DFT results

We ran DFT-r2SCAN on K4GeO4 (potassium orthogermanate) (P2_1/c, #14) and found that its energy above hull is 0.0 meV/atom, its cohesive energy is 3.89 eV/atom and its density is 2.93 g/cm³.
When Zr2Rh3Pt3 (Pmmm) is calculated with DFT-r2SCAN, the mean Bader charge (Zr) is 1.85 e, the mean Bader charge (Rh) is -0.43 e and the mean Bader charge (Pt) is -0.81 e.
We ran DFT-r2SCAN on Na2ZnSe2 (Ibam, #72) and found that its electrons per atom (filled shells, Zn 3d) is 10, its band centre from the valence band top (filled shells, Zn 3d) is -6.20 eV, its electrons per atom (filled shells, Se 4p) is 5.3 and its band centre from the valence band top (filled shells, Se 4p) is -1.50 eV.
When NbV5Ga6 (P2/m, #10) is calculated with DFT-r2SCAN, the nearest neighbours (Ga–Ga) is 2.67 Å, the nearest neighbours (V–V) is 2.70 Å and the nearest neighbours (Nb–V) is 2.74 Å.
When Co2Pt3Zn (P4/mmm, #123) is calculated with DFT-r2SCAN, the elastic constant (C11) is 411 GPa, the elastic constant (C12) is 91.2 GPa, the elastic constant (C13) is 165 GPa, the elastic constant (C33) is 298 GPa, the elastic constant (C44) is 99.8 GPa and the elastic constant (C66) is 46.2 GPa.
We ran DFT-r2SCAN on Y3IrGa5 (P-62m, #189) and found that its absorption of a small sphere in water (400 to 700 nm) is 11 μm²/μm³ and its absorption of a small sphere in water (700 to 1350 nm) is 5.4 μm²/μm³.
We ran r2SCAN+rVV10 on KGdZnS3 (Cmcm, #63) and found that its Neel temperature is 3.7 K, its mean field temperature is 9.2 K, its Curie Weiss temperature is -9.1 K, its magnon bandwidth is 0.68 meV and its fastest magnon speed is 0.35 km/s.
We ran DFT-r2SCAN on HfPt2Au (Pmmn) and found that its formation energy is -0.9 eV/atom.
When Mg5Ga5Al2 (C2/m) is calculated with DFT-r2SCAN, the electrons per atom (filled shells, Ga 4s) is 1.4, the band centre from the Fermi level (filled shells, Ga 4s) is -6.08 eV, the electrons per atom (filled shells, Ga 4p) is 2.7, the band centre from the Fermi level (filled shells, Ga 4p) is -3.11 eV, the electrons per atom (filled shells, Al 3p) is 2.5 and the band centre from the Fermi level (filled shells, Al 3p) is -4.01 eV.
When Fe2NiAl (Immm, #71) is calculated with DFT-r2SCAN, the unscreened plasma energy of free electrons is 6.03 eV, the least unscreened plasma energy over polarisations is 5.52 eV, the lowest plasmon is 16.84 eV, the plasmonic quality −ε1/ε2 at 633 nm is 0.41, the sunlight absorbed by an opaque piece is 37 % and the daylight through a 10 nm film is 32 %.
We ran DFT-r2SCAN on La3Pd7Sb4 (C2/m, #12) and found that its calculated band gap with spin-orbit coupling is 0.00 eV.
We ran DFT-HSE06 on V2O3 (P-1) and found that its sizes of the largest moments within atomic spheres (V) is 1.53 μB. Experiment gives V2O3 (phase not stated) an ordered moment of 1.2 μB (for V, antiferromagnetic phase).
We ran DFT-r2SCAN on LaCoGa (C2/m) and found that its nearest neighbours (Co–Ga) is 2.44 Å and its nearest neighbours (La–Co) is 2.46 Å.
When Ca2Bi4Sb (I4/mmm, #139) is calculated with r2SCAN+rVV10, the field gradient Vzz (Ca) is 0.99 ×10²¹ V/m², the field gradient's asymmetry (Ca) is 0.20, the quadrupole coupling size (Ca) is 0.978 MHz, the highest NQR line (Ca) is 0.209 MHz, the field gradient Vzz (Bi) is 68.7 ×10²¹ V/m² and the field gradient's asymmetry (Bi) is 0.94.
When La6SbAs3S2 (C2/m, #12) is calculated with r2SCAN+rVV10, the formation energy is -2.0 eV/atom.
We ran DFT-r2SCAN on RbCu2VS4 (Ama2) and found that its gap slope with pressure is -2.2 meV/GPa, its calculated gap slope with log volume is 0.05 eV, its calculated least direct gap slope with log volume is -0.21 eV and its hydrostatic bulk modulus is 23.5 GPa.
We ran DFT-r2SCAN on Sr2AgO3 (Immm, #71) and found that its unscreened plasma energy of free electrons is 2.72 eV, its least unscreened plasma energy over polarisations is 0.15 eV, its lowest plasmon is 2.19 eV, its interband onset is 2.97 eV, its width of clear window above plasmon is 0.78 eV and its sunlight absorbed by an opaque piece is 67 %.
We ran r2SCAN+rVV10 on C4H12N4O6 (C2/c) and found that its nearest neighbours (H–N) is 1.04 Å, its nearest neighbours (C–H) is 1.09 Å and its nearest neighbours (O–N) is 1.24 Å.
When Rb2In2As3 (C2/m, #12) is calculated with r2SCAN+rVV10, the mean Bader charge (Rb) is 0.75 e, the mean Bader charge (In) is 0.67 e and the mean Bader charge (As) is -0.95 e.
We ran r2SCAN+rVV10 on Ba3ScUS6 (R-3c, #167) and found that its nearest neighbours (Sc–S) is 2.60 Å, its nearest neighbours (U–S) is 2.80 Å and its nearest neighbours (Ba–S) is 3.15 Å.
When Nb2O5 (niobium pentoxide) (P2_1/m, #11) is calculated with DFT-HSE06, the calculated least direct gap is 4.32 eV and the calculated band gap with spin-orbit coupling is 4.09 eV. In experiments on Nb2O5 (amorphous), the band gap is 3.4 eV. In experiments on Nb2O5 (orthorhombic T-phase, Pbam), the band gap is 3.42 eV (powder, UV-vis spectroscopy).
When YMg8Ni4 (I4/mmm, #139) is calculated with DFT-r2SCAN, the bulk modulus is 70 GPa.
We ran DFT-r2SCAN on Sc3Au2Sn (Cmmm, #65) and found that its interband ε2 (3 eV) is 12 and its interband ε2 (5 eV) is 9.8.
We ran DFT-r2SCAN on Ta2CrB2 (P4/mbm, #127) and found that its resistivity times mean free path along worst axis is 34.4 ×10⁻¹⁶ Ω m².